[r2SCAN meta-GGA] intermetallic BaMgIn2 (Fm-3m): mean atomic volume = 30 Å^3/atom
[GGA-PBEsol] intermetallic ZrCuSn (P63mc), +1% (0001) biaxial strain: density of states within about 0.2 eV of the Fermi energy = 0.361 states/eV per atom, total energy per atom referenced to zero strain = 2.487 meV/atom, average in-plane stress (σ_xx + σ_yy)/2 (tensile > 0) = 2.302 GPa
[r2SCAN meta-GGA] Sb2ScAlO6 (R3m): mean atomic volume = 13 Å^3/atom
[GGA-PBEsol] PdIrGeSi (P4mm) (remark: without LO-TO splitting): top zone-centre optical mode = 368 cm-1
[GGA-PBEsol] intermetallic Ir3In2Al (P4/mmm), +2.4% (001) biaxial strain: mean atomic volume = 16 Å^3/atom
[r2SCAN meta-GGA] intermetallic Ca2Rh3Cu (R-3m): mean atomic volume = 17 Å^3/atom
[GGA-PBEsol] stannite Cu2ZnGeSe4 (I-42m) (remark: without LO-TO splitting): top zone-centre optical mode = 261 cm-1
[r2SCAN meta-GGA] Zn4SSe2Te (Cm): harmonic average of the effective mass of holes over crystal directions = 0.304 m_e
[r2SCAN meta-GGA] Ga5PBi2Sb2 (R3m): unit-cell parameter a = 4.306 Å, lattice parameter c = 52.80 Å, ρ = 6.116 g/cm³, ⟨d_NN⟩ = 2.588 Å
[PBEsol on HSE06 bands with spin–orbit coupling] Al4NP3 (P-4m2): directionally averaged electron mobility at room temperature = 755.4 cm²/(V s), μ_e,ab (300 K) = 726.9 cm²/(V s), electron mobility μ_e in the c direction at room temperature = 812.3 cm²/(V s), hole mobility at room temperature averaged over x, y and z = 105.2 cm²/(V s), mobility of holes parallel to the basal plane at room temperature = 124.0 cm²/(V s), out-of-plane (c-axis) hole mobility at room temperature = 67.50 cm²/(V s)
[r2SCAN meta-GGA] InGa5BAs7 (R3m), -1.5% uniaxial deformation along [0001]: total energy per atom referenced to zero strain = 2.416 meV/atom, longitudinal stress in uniaxial tension (+) or compression (−) = -2.308 GPa
[r2SCAN meta-GGA] Ta2WSiC4 (P3m1), +1.6% biaxial (0001) strain at constant perpendicular cell length (remark: without LO-TO splitting): top zone-centre optical mode = 696 cm-1
[MS2] D023 Pd3In (remark: doubtful: the average over energy may be far from the value at the Fermi level itself, and can even change the other way): density of states within about 0.2 eV of the Fermi energy = 0.507 states/eV per atom
[WC] Na3Ag2AuF6 (C2/m) (remark: doubtful: it includes the strain energy of another functional's geometry): ΔE_mix vs. C2/m NaAgF2 and C2/m NaAuF2 = -10.55 meV/atom
[DFT-LDA] ZrTiSnSe6 (P3m1): mean atomic volume = 23 Å^3/atom
[SevenNet-0+D3(BJ) (machine-learned potential)] strontium scandium niobium oxide (Sr2ScNbO6) (R-3), at the lattice parameters of Sr2ScBiO6 (remark: without LO-TO splitting): top zone-centre optical mode = 736 cm-1
[PET-OMat-S (machine-learned potential)] intermetallic BaYZn3Ag (Cc): compression modulus = 45 GPa
[HSE03] intermetallic Ta5Cr (P-3m1): density of states within about 0.2 eV of the Fermi energy = 0.867 states/eV per atom, Voigt–Reuss–Hill shear modulus = 52.96 GPa, Young's modulus (Voigt–Reuss–Hill average) = 146.1 GPa, elastic stiffness coefficient c11 = 261.7 GPa, elastic stiffness coefficient c12 = 191.1 GPa, elastic stiffness coefficient c13 = 163.6 GPa
[MACE-MPA-0 (machine-learned potential)] YPd (Cmcm), +2.4% uniaxial strain along [010]: minimum optical phonon frequency ω_min at the Γ point (imaginary modes negative) = 84.63 cm-1
[r2SCAN+rVV10] intermetallic CoNiAg4 (P4/mmm): mean atomic volume = 15 Å^3/atom
[PET-OMAD-S+D3(BJ) (machine-learned potential)] ScGaAl2N4 (R3m): mean atomic volume = 11 Å^3/atom
[TASK] cesium lithium telluride (CsLiTe) (P-6m2): theoretical band gap = 4.3 eV
[HSE06 hybrid DFT] TaIrCoAl (R3m), -3% biaxial strain in the (110) plane: theoretical band gap = 0.9 eV
[GGA-PBEsol] D022 TaPd3 (I4/mmm): theoretical band gap = 0.0 eV
[PET-OMAD-S (machine-learned potential)] Ba2Sr2Cd4Si3Ge (I4mm) (remark: without LO-TO splitting): top zone-centre optical mode = 233 cm-1
[PET-MAD-S 1.6 (machine-learned potential)] Cs2PoI6 (I4/m) (remark: doubtful; without LO-TO splitting): top zone-centre optical mode = 145 cm-1
[HSE06 hybrid DFT] Be4SO3 (P-43m) (remark: doubtful): harmonic average of the effective mass of holes over crystal directions = 0.658 m_e
[DSH] Cs2ZnPo2 (P-1): theoretical band gap = 2.5 eV
[r2SCAN meta-GGA] Cu2SiS3 (Cmc21), +1% uniaxial strain along [100]: minimum optical phonon frequency ω_min at the Γ point (imaginary modes negative) = 67.94 cm-1, mean electronic dielectric constant ε_∞ = 7.798, mean long-wavelength refractive index = 2.793
[r2SCAN meta-GGA] MnP-type NiSi (Pnma): unit-cell parameter a = 5.136 Å, lattice parameter b = 3.323 Å, lattice parameter c = 5.579 Å, ρ = 6.054 g/cm³, ⟨d_NN⟩ = 2.264 Å, shortest bond length from Ni to its first coordination sphere = 2.264 Å [experimental value: a = 5.182, b = 3.334, c = 5.619 Å (powder X-ray diffraction, on the paper's own axes), density 5.86 g/cm³ (B31 (MnP type))]
[GGA-PBEsol] scandium indium nitride (Sc6InN7) (I4/mmm): minimum optical phonon frequency ω_min at the Γ point (imaginary modes negative) = 96.17 cm-1
[GGA-PBEsol] CaMgZn2In (I-4m2): density of states within about 0.2 eV of the Fermi energy = 0.483 states/eV per atom